Simulation summary

[DFT-PBEsol] Ti2CGe MAX phase [P63/mmc], at a pressure of 12 GPa: mean atomic volume = 12.2 Å³ per atom
[PET-OMAD-S (machine-learned potential)] ordered Rb0.75Li0.25I [Pm-3m]: mean atomic volume = 44.4 Å³ per atom
[PET-MAD-S 1.6 (machine-learned potential)] PtRh [P-3m1]: mean atomic volume = 14.7 Å³ per atom
[DFT-PBEsol] monoclinic hafnia (remark: doubtful): mean atomic volume = 11.3 Å³ per atom [lab value: volume 11.53 Å³/atom (diffraction)]
[DFT-PBEsol] ordered KI0.5Br0.5 [P4/mmm]: mean atomic volume = 39.5 Å³ per atom
[DFT-PBE] cubic magnesium silicide, [110] axis strained uniaxially by -2.25%: mean atomic volume = 21.1 Å³ per atom [lab value: unstrained Mg2Si (Fm-3m): volume 21.22 Å³/atom (diffraction)]
[DFT-PBEsol] LiPdGa2 [Fm-3m]: mean atomic volume = 14.1 Å³ per atom [lab value: volume 13.87 Å³/atom (diffraction)]
[DFT (LDA)] ZnCdTe2 [P-4m2]: mean atomic volume = 30.0 Å³ per atom
[DFT-PBE] L11 PtCu, [0001] axis strained uniaxially by +3%: mean atomic volume = 14.2 Å³ per atom
[DFT-PBEsol] CaGeN2 [R-3m]: mean atomic volume = 17.2 Å³ per atom
[DFT (r2SCAN)] ordered Ge0.75Si0.25 [P3m1], (0001)-plane biaxial strain: -1.5%: mean atomic volume = 21.4 Å³ per atom
[DFT (r2SCAN)] IrAl2 [P4/mmm]: mean atomic volume = 16.9 Å³ per atom
[PET-OMAD-S (machine-learned potential)] niobium arsenide [P63/mmc]: mean atomic volume = 17.4 Å³ per atom [lab value: NbAs (I41md): volume 17.39 Å³/atom (diffraction)]
[DFT-PBEsol] BaLi [Pm-3m]: mean atomic volume = 40.5 Å³ per atom
[r2SCAN+rVV10] Zn2C [Fm-3m]: mean atomic volume = 11.4 Å³ per atom
[DFT-PBEsol] face-centered cubic gold: mean atomic volume = 17.0 Å³ per atom [lab value: volume 16.96 Å³/atom (diffraction)]
[GFN1-xTB (tight binding)] ordered Si0.5Sn0.5 [P63mc], (0001)-plane biaxial strain: +2.25%: mean atomic volume = 28.3 Å³ per atom
[DFT-PBEsol] ordered Ga0.5Al0.5P [P3m1]: mean atomic volume = 20.3 Å³ per atom
[DFT (r2SCAN)] TaC2 [P6/mmm]: mean atomic volume = 9.1 Å³ per atom
[DFT-PBEsol] delafossite silver indium oxide, (0001)-plane biaxial strain: +0.5%: mean atomic volume = 14.7 Å³ per atom [lab value: unstrained AgInO2 (R-3m): volume 14.63 Å³/atom (diffraction)]
[SCAN] hcp yttrium [P63/mmc], at a pressure of 4 GPa: mean atomic volume = 30.5 Å³ per atom [lab value: Y (P63/mmc) at ambient pressure: volume 33.18 Å³/atom (diffraction)]
[rev-vdW-DF2] cubic cerium dioxide, at a pressure of 2 GPa: mean atomic volume = 13.4 Å³ per atom [lab value: CeO2 (Fm-3m) at ambient pressure: volume 13.18 Å³/atom (298 K, diffraction)]
[SCAN] half-Heusler titanium nickel tin: mean atomic volume = 16.9 Å³ per atom [lab value: volume 17.47 Å³/atom (diffraction)]
[MACE-MPA-0 (machine-learned potential)] molybdenum [Im-3m], at a pressure of 10 GPa: mean atomic volume = 15.2 Å³ per atom [lab value: Mo (Im-3m) at ambient pressure: volume 15.59 Å³/atom (diffraction)]